Computed values

| crystal | space group | case | functional | remark | result | experiment |
|---|---|---|---|---|---|---|
| MgCdInBi | Pmmm, no. 47 | - | r2SCAN+D3(BJ)-ATM | - | electronic density of states near the Fermi level (within about 0.4 eV) 0.363 states/eV per atom | - |
| Zn₃Al₂Te₆ | R3, no. 146 | - | GGA-PBEsol | - | Debye temperature derived from elastic moduli 211.1 K | - |
| In₂Al₂P₃As | R3m, no. 160 | uniaxial strain ε = -1% along [0001] | r²SCAN | - | a 4.060 Å; unit-cell edge length c 39.50 Å; crystallographic density Dx 3.987 g/cc; ⟨dNN⟩ 2.436 Å; d_min(In–first shell) 2.515 Å; maximum distance from In to its first-shell neighbors 2.559 Å | - |
| Hf2PdN | R-3m | - | PET-OMat-S (machine-learned potential) | - | second-order elastic constant C44 54.45 GPa; Poisson's ratio (Hill) 0.327; polycrystalline longitudinal elastic wave velocity vl 4.490 km/s; S-wave velocity of the polycrystalline material 2.277 km/s; Debye temperature derived from elastic moduli 305.5 K | - |
| W₂IrPt | Pmm2, no. 25 | - | OFR2 | - | electronic density of states near the Fermi level (within about 0.2 eV) 0.474 states/eV per atom; avg. Fermi velocity vF 5.608 10⁵ m/s | - |
| Rh | P63/mmc | - | r2SCAN+SOC | - | electronic density of states near the Fermi level (within about 0.2 eV) 1.411 states/eV per atom; structural energy difference ΔE relative to the fcc phase 22.25 meV atom⁻¹ | - |
| half-Heusler TiRhSb | F-43m | - | vdW-DF | - | lowest optical phonon frequency at Γ (imaginary shown as negative) 194.4 cm-1 | - |
| Sn₄HgPbS₂Te₄ | Cm, no. 8 | - | GGA-PBEsol | - | compression modulus 26 GPa | - |
| K₂NaInBr₄ | P2/m, no. 10 | - | SevenNet-l3i5 (machine-learned potential) | - | volume 36 Å³ per atom | - |
| AgBiSCl₂ | Cmcm, no. 63 | - | r²SCAN | - | Debye temperature derived from elastic moduli 198.7 K | - |
| TiZr₃SSe₇ | P3m1, no. 156 | biaxial ε∥ = +1%, (0001) plane | r2SCAN+D3(BJ) | - | strain energy 2.120 meV atom⁻¹; mean in-plane stress σ∥ (positive = tensile) 1.381 GPa | - |
| Na₂MgZnAs₂ | P-4m2, no. 115 | - | GGA-PBEsol | - | electron band mass 0.07 m_0 | - |
| BeZn₃S₄ | P-4m2, no. 115 | - | GW (G0W0 from r2SCAN) | - | theoretical bandgap 4.2 eV | - |
| VMoIrRh | Pmmm, no. 47 | - | HSE | - | theoretical bandgap 0.0 eV | - |
| ZrVInC | P-3m1, no. 164 | - | GGA-PBEsol | - | volume 16 Å³ per atom | - |
| In₂Al₄P₅As | P3m1, no. 156 | - | HSE | - | theoretical bandgap 2.0 eV | - |
| Cs₂PoBrCl₅ | I4mm, no. 107 | biaxial ε∥ = +1%, (100) plane | r²SCAN | - | strain energy 0.450 meV atom⁻¹; mean in-plane stress σ∥ (positive = tensile) 0.216 GPa | - |
| Cd2Hg4Se5S | Cm | - | r²SCAN | - | average distance between S and its 4 nearest neighbours 2.566 Å; average distance between Se and its 4 nearest neighbours 2.670 Å | - |
| FeRh₃Al₂ | P4/mmm, no. 123 | - | HSE | - | compression modulus 216 GPa | - |
| Sr₂VWO₆ | Fm-3m, no. 225 | - | vdW-DF-cx | not the ground state | net magnetization 0.1 Bohr magnetons per atom | - |
| Zr₆IrPd | I4/mmm, no. 139 | - | HSE | - | electronic density of states near the Fermi level (within about 0.2 eV) 0.731 states/eV per atom | - |
| Ti₂FeSn₃ | Cmmm, no. 65 | - | SevenNet-0 (machine-learned potential) | not the ground state | E_form -0.3 eV/atom | - |
| RuSi₂ | I4/mcm, no. 140 | constrained to the CoSi₂ lattice | r²SCAN | - | ⟨dNN⟩ 2.325 Å; mean distance d_avg of the 10 nearest atoms from the Ru site 2.397 Å | - |
| BaAuO₂ | C2/m, no. 12 | - | MACE-MPA-0 (machine-learned potential) | - | E_form -1.6 eV/atom | - |
| HfFe₄Au | F-43m, no. 216 | - | r2SCAN+rVV10 | - | net magnetization 1.5 Bohr magnetons per atom | - |
| normal spinel zinc orthostannate | - | constrained to the Zn₂PbO₄ lattice | HSEsol+SOC | - | theoretical direct band gap 2.199 eV | - |
| sodium zinc arsenate (NaZnAsO₄) | I-4, no. 82 | - | r²SCAN | - | volume 15 Å³ per atom | - |
| Cu₄Zn₂Si₂Se₅S₃ | P1, no. 1 | - | r²SCAN | doubtful | low-frequency dielectric constant 10 | - |
| AgCuGa2S2Te2 | C2 | - | GGA-PBEsol | - | volume 24 Å³ per atom | - |
| fergusonite yttrium tantalate | C2/c, no. 15 | - | HSE03 | - | theoretical direct band gap 5.646 eV | band gap = 5.0 eV (transmittance) |
| D03 Ta3W | Fm-3m | - | r²SCAN | - | lowest optical phonon frequency at Γ (imaginary shown as negative) 148.1 cm-1; EPC constant λ 0.642; electron mean free path λ (300 K) 5.494 nm | - |
| YInGaAlN4 | Pm | - | HSE | - | theoretical bandgap 2.3 eV | - |